GGA-PBEsol predicts that CdF<sub>4</sub>Pb [P4/mmm, No. 123] has a volume per atom of 15 A^3/atom.
GGA-PBEsol predicts that BaAlGeH [P3m1] (-2% biaxial strain in the (0001) plane) has an average electron effective mass of 0.27 mₑ.
r²SCAN gives NaCl-type yttrium monosulphide a single-crystal elastic constant C44 of 27.16 GPa, a Drude plasma energy ħω_p averaged over directions of 6.887 eV, a (ρλ)_avg over directions of 9.906 10⁻¹⁶ Ω m², a Hill-averaged Poisson ratio of 0.288, a longitudinal wave speed c<sub>L</sub> in a polycrystal of 5.909 km/s and a polycrystalline shear wave velocity of 3.223 km/s. As measured, it has a C44 of 30 GPa, a Poisson's ratio of 0.284 (NaCl type, polycrystal), a longitudinal speed of sound of 5.794 km/s (single crystal, isotropic average of ultrasonic single-crystal elastic constants) and a transverse speed of sound of 3181 m/s (NaCl type, polycrystal).
GGA-PBEsol predicts that AsBMo<sub>2</sub> [P-6m2, No. 187] (same cell size and shape as Mo<sub>2</sub>AsP) has a room-temperature resistivity of 35 uOhm cm.